DFT results

- Ti5Nb3C2N6 (space group Pm), Sb on the Nb site (next to 1 C and 5 N), 1 in every 6 substituted: r2SCAN length of lattice vector a 5.345 Å, lattice parameter b 3.089 Å, unit-cell parameter c 10.18 Å, doped-site bond distance d_avg, averaged over the 6 nearest neighbours 2.236 Å, relative change in volume per atom 2.132 %
- Ca2PtNiN (space group P4/mmm): AM05 density of electronic states g(E) within roughly 0.4 eV on either side of the Fermi level 0.394 states/eV per atom
- CdAl4Sb2As2Se (space group Pm): PBEsol+D3 (remark: doubtful: it includes the strain energy of another functional's geometry) E_f -0.30 eV per atom
- Sr2ScZrO6(010) slab (space group P2_1/c), 5.8 Å thick film: PBEsol density of electronic states g(E) within roughly 0.2 eV on either side of the Fermi level 0.955 states/eV per atom
- Sc5Ti3N8 (space group R-3m): r2SCAN E_f -2.11 eV per atom
- fergusonite LaNbO4 (space group C2/c), Sr substituting for La, 1 in 4: HSE06 calculated largest gap near EF 5.352 eV, calculated HOMO-LUMO gap 0.000 eV, net spin magnetization integrated over the cell 1 μB, max. atomic spin moment ms 0.111 μB [lab value: undoped LaNbO4 (monoclinic fergusonite, C2/c): band gap = 4.35 eV (powder, UV-vis diffuse reflectance)]
- Pb5SnS5Se (space group Pm), neutral Pb-site vacancy (site 5 of 5), 24-atom cell, chemical potentials of the pure elements: HSE06 (remark: doubtful: it includes the strain energy of another functional's geometry) formation enthalpy 2.30 eV
- B2 IrAl (space group Pm-3m), Pb on the Al site, 12.5% Pb doping: HSE06 density of electronic states g(E) within roughly 0.4 eV on either side of the Fermi level 0.484 states/eV per atom
- La8Bi2As3PTe2 (space group C2/m): r2SCAN E_f -1.74 eV per atom
- Ag2AlGaSTe3 (space group P1): WC (remark: doubtful: it includes the strain energy of another functional's geometry) E_f -0.32 eV per atom
- Ga4Al6P5Sb5 (space group P1), neutral Al-site vacancy (site 4 of 6), 40-atom cell, chemical potentials of the pure elements: TM (remark: doubtful: it includes the strain energy of another functional's geometry) formation enthalpy 2.04 eV
- VNi6Ge6 (space group P6/mmm): r2SCAN E_f -0.22 eV per atom